| Compound | Space group | System | Method | Remark | Result | experiment |
|---|---|---|---|---|---|---|
| beta-MoB | Cmcm | - | r2SCAN | - | average volume per atom 10.3 A^3/atom | MoB (I41/amd): volume = 10.23 Å³/atom (diffraction) |
| SnSiGe2 | P3m1 | P3m1 order with 17% unlike pairs | LDA | doubtful: it includes the strain energy of another functional's geometry | ΔHf 0.08 eV per atom | - |
| cubic K2SnCl6 | Fm-3m | +2% uniaxial strain along [111] | r2SCAN | - | cell length a 10.04 Å; crystal density 2.691 g/cm³; average distance from each atom to its closest neighbor 2.682 Å; minimum first-shell coordination distance d_min of Sn 2.443 Å; longest Sn bond length in the first coordination shell 2.443 Å; average Poisson strain -0.405 % | unstrained K2SnCl6 (K2PtCl6 type, Fm-3m): a = 9.96 Å; unstrained K2SnCl6 (cubic, Fm-3m): density = 2.71 g/cm³ |
| orthorhombic RuPtGeSi | Pmn2₁ | - | SevenNet-0 (machine-learned potential) | without LO-TO splitting | highest optical phonon frequency at Γ 323 cm⁻¹ | - |
| monoclinic MgZnSn₂O₆ | Pm | uniaxial strain ∥ [010]: +1.5%, transverse dimensions constant | PET-OMAD-S (machine-learned potential) | - | E(ε) − E(0) 1.605 meV atom⁻¹; uniaxial stress (tension positive) 2.846 GPa | - |
| monoclinic ZrSnS₄ | C2/m | - | PBE+D3(BJ) | - | crystal density 4.180 g/cm³; average distance from each atom to its closest neighbor 2.558 Å; cell length a 13.06 Å; unit cell dimension b 3.641 Å; cell length c 6.398 Å; ∠(a, c) of the conventional cell 118.0 deg | - |
| tetragonal FeO | I4̄m2 | - | revPBE | - | density of states within about 0.4 eV of the Fermi energy 1.152 states/eV per atom; max. atomic spin moment ms 2.907 μB | FeO (Fm-3m): ordered moment = 4.03 μB (for Fe, for the composition Fe₀.₉₉O, at 8 K, by neutron diffraction, on a powder) |
| trigonal Sn₇C | P3m1 | - | PBEsol | - | average volume per atom 29.8 A^3/atom | - |
| rutile-type MgH₂ | - | - | WC | doubtful: it includes the strain energy of another functional's geometry | ΔE relative to Pbcn 1.80 meV atom⁻¹ | - |
| monoclinic ordered Sn₀.₂₅Ge₀.₃₇₅Si₀.₃₇₅ | Pm | - | PBE | doubtful | density of states within about 0.2 eV of the Fermi energy 0.063 states/eV per atom | - |
| orthorhombic Ga₃PAs₂ | Imm2 | - | GFN1-xTB (tight binding) | - | Debye temperature derived from elastic moduli 304.8 K | - |
| hexagonal BeReN₂ | P6₃/mmc | - | WC | doubtful: it includes the strain energy of another functional's geometry | ΔHf -0.19 eV per atom | - |
| trigonal HfSnS₄ | P3̄m1 | -1.2% isotropic strain within the (0001) plane | LDA | - | theoretical direct band gap 1.364 eV | - |
| monoclinic ordered Ge₀.₃Si₀.₇ | Cm | uniaxial strain ∥ [100]: +2.4%, transverse dimensions constant | HSE06@PBE | - | theoretical direct band gap 1.212 eV | - |
| orthorhombic IrMoO₅ | Amm2 | - | r2SCAN | - | cell length a 3.762 Å; unit cell dimension b 3.922 Å; cell length c 12.38 Å; crystal density 6.692 g/cm³; average distance from each atom to its closest neighbor 1.885 Å; minimum first-shell coordination distance d_min of Ir 1.881 Å | - |
| orthorhombic Ga₂AlAsSb₂ | Imm2 | - | PBE | - | bulk modulus K 51 GPa | - |
| trigonal La₃Ni₅HfO₁₄ | P321 | - | PBE+U | - | theoretical gap between occupied and unoccupied bands at the sampled k-points (may overestimate the band gap, reported as 0 below 0.1 eV) 1.43 eV | - |
| WS2 | P63/mmc | +4.5% biaxial strain in the (0001) plane, other dimensions held | SevenNet-l3i5+D3(BJ) (machine-learned potential) | - | E(ε) − E(0) 59.30 meV atom⁻¹; average in-plane stress (tensile positive) 11.09 GPa | - |
| trigonal Mo₄S₃Se₃Te₂ | P3m1 | - | LDA | - | theoretical energy gap 0.27 eV | - |
| tetragonal ScTa | P4/mmm | - | PBEsol | - | lowest optical phonon frequency at Γ (imaginary shown as negative) 69.58 cm⁻¹ | - |
| monoclinic Hf₃VO₈ | C2/m | uniaxial strain ∥ [010]: +3%, transverse dimensions constant | PBEsol | doubtful | density of states within about 0.4 eV of the Fermi energy 0.263 states/eV per atom; spin polarization P close to the Fermi level 98.75 %; E(ε) − E(0) 13.41 meV atom⁻¹ | - |
| W2Mo2S5Se3 | Pm | +2.4% uniaxial strain along [100] | GLLB-SC | doubtful | conduction-band effective mass 0.63 m_0 | - |
| monoclinic ordered WS₁.₂₅Se₀.₇₅ | Pm | Pm-ordered, unlike-pair fraction 45% | MACE-MPA-0+D3(BJ) (machine-learned potential) | - | average volume per atom 18.9 A^3/atom | - |
| rhombohedral MnHgSSe | R3m | - | PW91 | not the ground state | ΔHf -0.48 eV per atom | - |
| Al2PAs | Pm | +0.8% uniaxial strain along [010] | PET-OMat-S+D3(BJ) (machine-learned potential) | - | E(ε) − E(0) 0.494 meV atom⁻¹; uniaxial stress (tension positive) 0.908 GPa | - |
| rhombohedral SbGaAs₂ | R3m | - | SevenNet-0+D3(BJ) (machine-learned potential) | without LO-TO splitting | highest optical phonon frequency at Γ 240 cm⁻¹ | - |
| cubic PbZrO₃ | - | - | PW91+SOC | - | theoretical energy gap 2.18 eV | - |
| orthorhombic SmMn₄GeSi | Pnnm | - | PBE | - | cell length a 6.885 Å; unit cell dimension b 15.14 Å; cell length c 3.919 Å | - |
| tetragonal RbGaH₄ | I4̄m2 | +1.5% shear, axes [001] and [110] | PBEsol | - | conduction-band effective mass 0.38 m_0 | - |
| orthorhombic In₃Ag₅O₄ | Cmmm | - | TPSS | doubtful: it includes the strain energy of another functional's geometry | ΔHf -0.44 eV per atom | - |
| SbRhS₄ | - | nanosheet | LDA | - | theoretical direct band gap 0.509 eV | - |
| tetragonal SnCdS₂ | P4mm | pressurized to 2 GPa | vdW-DF | doubtful | density of states within about 0.4 eV of the Fermi energy 0.151 states/eV per atom | - |